Calculated properties

Task: estimate the DFT-PBEsol result for Nb3Pt3SnGeSi2 in Pm.
Answer: density of states within about 0.2 eV of the Fermi level 0.450 states/eV per atom

Q: What does DFT-PBE give for Hf2Si3C5 in R3m (+3% biaxial strain in the (0001) plane)?
A: The volume is 13.3 Å³/atom.

Q: What does PET-OMat-S (machine-learned potential) give for Si5GeN8 in Pm, monoclinic (+1% biaxial strain in the (001) plane)?
A: The volume is 11.1 Å³/atom.

Q: What does DFT-PBEsol give for LuAgZnP2 in P3m1, trigonal?
A: The lattice constant a is 4.001 Å, the lattice constant c is 6.528 Å, the density is 7.524 g/cm³, the mean distance to the nearest neighbour is 2.525 Å, the shortest distance from Ag to its first shell of neighbours is 2.487 Å and the longest distance from Ag to its first shell of neighbours is 2.850 Å.

Q: What does DFT-PBE give for In3GaSb3As in Amm2, orthorhombic?
A: The formation energy is -0.13 eV/atom.

Task: estimate the DFT-PBEsol result for Ba2CeZrO6 in P4/mmm, tetragonal (+2.4% uniaxial strain along [110]).
Answer: mean transverse strain -0.540 %

Q: What does DFT-PBE give for TaRu2Al in P4/mmm, tetragonal?
A: The elastic constant C13 is 138.1 GPa, the elastic constant C33 is 417.5 GPa, the elastic constant C44 is 108.2 GPa, the Poisson's ratio (Hill average) is 0.276, the longitudinal speed of sound in a polycrystal is 5.817 km/s and the transverse speed of sound in a polycrystal is 3.234 km/s.

Q: What does DFT-PBE give for Mg2WB6 in P6/mmm (+1% biaxial strain in the (0001) plane)?
A: The computed band gap is 0.00 eV.

Task: estimate the LAK result for NaLiSe2 in P3m1 (remark: doubtful: it includes the strain energy of another functional's geometry).
Answer: formation energy -0.97 eV/atom

Task: estimate the PET-OMat-S (machine-learned potential) result for ErYGaCd in F-43m, cubic.
Answer: longitudinal speed of sound in a polycrystal 3.642 km/s, transverse speed of sound in a polycrystal 1.966 km/s and elastic Debye temperature 226.0 K

Q: What does MACE-MPA-0 (machine-learned potential) give for HfMg2 in Fd-3m, cubic?
A: The bulk modulus is 74 GPa.

Q: What does DFT-r2SCAN give for hexagonal La2O3 in P-3m1 (at 3 GPa)?
A: The volume is 16.0 Å³/atom.
As measured, La2O3 (Ia-3) at ambient pressure has a volume of 18.62 Å³/atom (diffraction).

Q: What does PET-OMat-S+D3(BJ) (machine-learned potential) give for W3MoS4Se4 in Cm, monoclinic?
A: The volume is 18.7 Å³/atom.

Task: estimate the DFT-PBE result for VNbO4 in Cmmm, orthorhombic (remark: doubtful: it includes the strain energy of another functional's geometry).
Answer: formation energy -2.52 eV/atom

Task: estimate the r2SCAN+rVV10 result for KLaSn2O6 in Fm-3m, cubic.
Answer: computed smallest direct gap 2.315 eV

Q: What does DFT-PBEsol give for rock salt ZrSe in Fm-3m, cubic?
A: The density of states within about 0.2 eV of the Fermi level is 0.775 states/eV per atom and the mean Fermi velocity is 6.846 10⁵ m/s.

Q: What does optB88-vdW give for TaHfC2 in R-3m, rhombohedral?
A: The volume is 11.8 Å³/atom.

Q: What does DFT-PBEsol give for TlInS2-III (-1% biaxial strain in the (11-20) plane)?
A: The energy relative to the unstrained cell is 1.603 meV/atom and the mean in-plane stress, positive in tension is -0.934 GPa.

Task: estimate the GFN1-xTB (tight binding) result for W3MoS2Se6 in Pm, monoclinic (+3% uniaxial strain along [010]).
Answer: volume 18.9 Å³/atom

Task: estimate the PET-OMAD-S (machine-learned potential) result for SrGaSiH in P3m1.
Answer: volume 18.0 Å³/atom
Measurements on it find a volume of 19.00 Å³/atom (diffraction).

Q: What does DFT-PBE give for AlNbO4 in P-4m2, tetragonal (at 12 GPa)?
A: The computed smallest direct gap is 2.386 eV.

Task: estimate the DFT-PBE result for GeSi2N4 in Cc, monoclinic (-0.8% uniaxial strain along [010]).
Answer: energy relative to the unstrained cell 0.742 meV/atom and uniaxial stress, positive in tension -2.744 GPa

Task: estimate the HSE06@PBE result for Ga2BP3 in Cc, monoclinic.
Answer: computed band gap 1.76 eV

Q: What does PBE+D3(BJ) give for Mo4S5SeTe2 in P3m1, trigonal (at 2 GPa)?
A: The change in volume is -3.300 %.